DFT results

At the GGA-PBEsol level, Bi$_3$Y$_4$As in Pm$\bar{3}$m shows an E$_{form}$ of -1.06 eV/atom.

Experimentally, unstrained ZnO (P63mc) has a thermal conductivity of 54 W/(m K) (single crystal, along c, 300 K). Experimentally, unstrained ZnO (wurtzite, P63mc) has a thermal conductivity of 0.54 W/(cm K) (300 K) and a thermal conductivity of 60 W/(m K) (in the basal plane). At the GGA-PBEsol level, zinc-blende ZnO (-1.2% biaxial strain in the (001) plane) shows a min. optical phonon freq. at Γ (imag. as negative) of 384.3 cm-1, an average lattice thermal conductivity at 300 K of 52.28 W/m-K, a lattice thermal conductivity perpendicular to the c axis at 300 K of 51.14 W/m-K, a lattice thermal conductivity parallel to c (300 K) of 54.56 W/m-K and an isotopically pure lattice thermal conductivity κ$_{pure}$ at 300 K, averaged over x, y and z of 58.76 W/m-K.

According to GGA-PBEsol, Be$_4$Te$_3$S in P$\bar{4}$3m has a cell volume per atom of 19.9 Å³ per atom.

Measurements on CsBr (CsCl type, Pm-3m) at ambient pressure find a C44 of 7.5 GPa (single crystal, 298 K), a longitudinal speed of sound of 2.491 km/s (single crystal, 286 K, Hill average of single-crystal constants, ultrasonic pulse), a transverse speed of sound of 1.413 km/s (single crystal, 286 K, Hill average of single-crystal constants, ultrasonic pulse) and a Debye temperature of 136.7 K (single crystal, 298 K, from elastic constants, Hill average of single-crystal constants, ultrasonic pulse). Measurements on CsBr (Pm-3m) at ambient pressure find a Poisson's ratio of 0.27 (isotropic value compiled from measured elastic data). At the GGA-PBEsol level, B2 cesium bromide (at 8 GPa) shows an elastic stiffness constant C$_{44}$ of 34.79 GPa, a Poisson's ratio (Hill) of 0.304, an aggregate compressional wave velocity V$_P$ of 3.743 km s⁻¹, a polycrystalline shear wave velocity of 1.986 km s⁻¹ and a Θ$_D$ (elastic) of 213.6 K.

At the PBE+D3(BJ) level, AlGaO$_3$ in R3m (+1% biaxial strain in the (0001) plane, other dimensions held) shows a strain energy of 2.418 meV per atom and a ⟨σ$_∥$⟩ (tension positive) of 4.301 GPa.

According to MACE-MPA-0 (machine-learned potential), NaCl-type lanthanum monotelluride (-3% biaxial strain in the (111) plane) has a min. optical phonon freq. at Γ (imag. as negative) of 134.8 cm-1.

According to GGA-PBEsol, AlB2-type vanadium diboride (+0.75% uniaxial strain along [11-20]) has a mean density of states in a window of roughly ±0.2 eV centred on E$_F$ of 0.392 states/eV per atom, a mean carrier speed at the Fermi energy of 5.026 10⁵ m/s, a direction-averaged ω$_p$ of 6.178 eV, a ρ × λ (directional average) of 7.024 10⁻¹⁶ Ω m², a strain energy of 0.872 meV per atom and an axial stress under uniaxial loading (tensile positive) of 4.840 GPa.

At the PBE+D3 level, hcp magnesium metal (+0.5% biaxial strain in the (0001) plane) shows a mean density of states in a window of roughly ±0.2 eV centred on E$_F$ of 0.422 states/eV per atom, a direction-averaged ω$_p$ of 7.674 eV, a ħω_p,ab of 7.511 eV, a ħω_p,c of 7.989 eV, a ρ × λ (directional average) of 9.704 10⁻¹⁶ Ω m² and a (ρλ)_ab of 10.02 10⁻¹⁶ Ω m².